Simulation summary

According to GGA-PBEsol, YCu2Sn intermetallic (space group Fm-3m) (remark: without LO-TO splitting) has a highest Γ-point phonon frequency of 188 cm⁻¹. According to HSE, Sc6Pd3LiAg2 intermetallic (space group Immm) has a D(E) averaged from about 0.4 eV below to about 0.4 eV above E_F of 0.549 states/eV per atom and an energy relative to the composition-weighted average of Sc2PdAg and Sc2PdLi in their Fm-3m forms of -1.690 meV per atom. According to PBEsol+SOC, Zr3PdZn2 intermetallic (space group P4mm) (remark: doubtful: it includes the strain energy of another functional's geometry) has a ΔE_f of -0.4 eV per atom. At the r²SCAN+rVV10 level, the potassium aluminum germanide KAlGe (space group P-6m2) shows a cell volume per atom of 28 Å^3/atom. According to optB88-vdW, Ba2HgSOBr2 (space group Cm) (remark: doubtful: it includes the strain energy of another functional's geometry) has a ΔE_f of -2.0 eV per atom. According to HISS+SOC, ordered NaLi2P0.5Sb0.5 (space group Pmm2) has a softest optical mode frequency at q = 0 (negative if unstable) of 82.35 cm⁻¹. According to r²SCAN, KScGeBr3Cl3 (space group P1) (remark: doubtful) has a directional harmonic mean hole mass ⟨1/m_h*⟩⁻¹ of 2.762 m₀. According to GGA-PBEsol, Al2Cu intermetallic (space group I4_1/amd) has a softest optical mode frequency at q = 0 (negative if unstable) of 18.99 cm⁻¹. According to vdW-DF3-opt2, Sc3RuAg2 intermetallic (space group P4/mmm) has a cell volume per atom of 18 Å^3/atom. According to GGA-PBEsol, LiSnBr3 (space group P21/m) has an ε_s of 15. According to HSE, the cesium sodium palladium hydride CsNaPdH2 (space group I4mm) has a calculated electronic band gap of 0.8 eV. At the SG4 level, Lu5C (space group R-3m) shows a ΔE_f of -0.1 eV per atom. According to BLYP, Li2MnSnSe4 (space group I-4) (+3% biaxial strain in the (001) plane, other dimensions held) has a total magnetic moment per atom of 0.0 μB/atom. According to r²SCAN, Zn3CoN (space group P4/mmm) (+2% uniaxial strain along [001], other dimensions held) has an average nearest-neighbour interatomic distance of 2.124 Å, a minimum distance from Co to its nearest neighbors of 1.850 Å and a largest Co–ligand distance in the first coordination shell of 1.850 Å. According to r²SCAN, alpha-Ti (space group P63/mmc) (+2% uniaxial strain along [0001], other dimensions held) has a phonon-limited basal-plane resistivity at 300 K of 46.48 μΩ·cm, a phonon-limited resistivity along the c axis at 300 K of 44.72 μΩ·cm, an electron-phonon coupling strength λ of 0.510 and an average distance an electron travels between collisions at 300 K of 2.994 nm. When unstrained Ti (P63/mmc) is measured, the resistivity is 45.35 μΩ cm (single crystal, in the basal plane, 273 K) and the electron–phonon coupling constant is 0.38 (by McMillan's formula, from Tc and Debye temperature, mu* = 0.13). When unstrained Ti (hexagonal, P63/mmc) is measured, the resistivity is 48 μΩ cm (single crystal, along c, 298 K). At the BLYP level, the magnesium gold zinc selenide MgAuZn2Se4 (space group I-42m) ((001) plane strained biaxially by -1.2%) shows a calculated electronic band gap of 0.0 eV. According to r²SCAN+D3(BJ), ordered Al0.25Ga0.75SF (space group P3m1) has a calculated E_g^dir of 4.152 eV. According to Stillinger-Weber (force field), ordered Hg0.6Zn0.4Te (space group I-4m2) (-1.2% [001] uniaxial strain) has a softest optical mode frequency at q = 0 (negative if unstable) of 29.01 cm⁻¹. According to r²SCAN, Rh2PdAuNi4Ge4 (space group I4mm) ((001) plane strained biaxially by -0.8%) (remark: without LO-TO splitting) has a highest Γ-point phonon frequency of 315 cm⁻¹. At the GGA-PBEsol level, YSc3C2Te2 (space group P3m1) shows a ρ_calc of 5.619 g cm⁻³, an average nearest-neighbour interatomic distance of 2.525 Å, a unit-cell parameter a of 3.590 Å, a lattice parameter c of 13.32 Å and a ⟨d⟩ from the Te site to its 6 NNs of 2.969 Å. At the HISS level, MgAlGaSnAs4 (space group I-4) (at 4 gigapascals) shows a softest optical mode frequency at q = 0 (negative if unstable) of 75.38 cm⁻¹. According to PET-OMat-S (machine-learned potential), the silver lithium tin bromide AgLiSn2Br6 (space group R3) has a ΔE_f of -1.0 eV per atom. At the PET-OMAD-S (machine-learned potential) level, MgCaScIn intermetallic (space group F-43m) shows a ΔE_f of -0.3 eV per atom. At the GGA-PBEsol level, perovskite potassium zinc fluoride shows an arithmetic mean of the Voigt and Reuss shear moduli of 36.64 GPa, an E_Hill of 95.54 GPa, a second-order elastic constant C11 of 138.2 GPa, a second-order elastic constant C12 of 52.66 GPa, a second-order elastic constant C44 of 33.02 GPa and a Voigt-Reuss-Hill Poisson ratio ν_VRH of 0.304. In the lab, it shows a shear modulus of 39.2 GPa (Voigt average of measured elastic constants), a C11 of 134.5 GPa, a C12 of 52.7 GPa, a C44 of 38.1 GPa and a Poisson's ratio of 0.289 (perovskite, 295 K, Hill average of measured single-crystal constants, ultrasonic pulse). At the r²SCAN level, KAsF4 (space group C2) ((001) plane strained biaxially by +1.5%) (remark: doubtful: two programs disagree under PBEsol) shows a unit-cell parameter a of 7.952 Å and a minimum distance from As to its nearest neighbors of 1.763 Å. At the r²SCAN level, InAl3As4 (space group Pmm2) shows a softest optical mode frequency at q = 0 (negative if unstable) of 64.83 cm⁻¹, a direction-averaged optical dielectric constant of 8.978 and an isotropically averaged refractive index n(λ → ∞) of 2.996. According to GGA-PBEsol, RbCaCO3F (space group P-6m2) (remark: without LO-TO splitting) has a highest Γ-point phonon frequency of 1464 cm⁻¹. At the GGA-PBEsol level, scandium(III) telluride (space group C2/c) (at 2 gigapascals) shows a calculated electronic band gap of 0.0 eV. At the GGA-PBEsol level, the scandium indium carbide ScInC (space group R-3m) (remark: doubtful: the cells may differ in a second way, such as a distortion that only some of them made, so their differences needn't come from the stated change) shows a D(E) averaged from about 0.2 eV below to about 0.2 eV above E_F of 0.295 states/eV per atom, a Drude plasma energy ħω_p averaged over directions of 4.011 eV, a ħω_p,ab of 4.034 eV, a Drude plasma frequency for light polarized along c of 3.965 eV, an orientationally averaged ρλ figure of merit of 18.51 10⁻¹⁶ Ω m² and a resistivity–mean free path product in the basal plane of 18.55 10⁻¹⁶ Ω m². According to PET-OMAD-S (machine-learned potential), Ga4As3Bi (space group Amm2) (remark: without LO-TO splitting) has a highest Γ-point phonon frequency of 247 cm⁻¹. According to SevenNet-l3i5 (machine-learned potential), CsK2Au3Bi2 (space group R-3m) has a cell volume per atom of 35 Å^3/atom. According to PBEsol+DMFT, ScMnPt2 intermetallic (space group I4/mmm) (keeping the TiMnPt2 lattice) has a largest long-lived d-shell local moment in the paramagnetic state of 3.718 μB and a largest unscreened (instantaneous) d-shell local moment of 3.838 μB.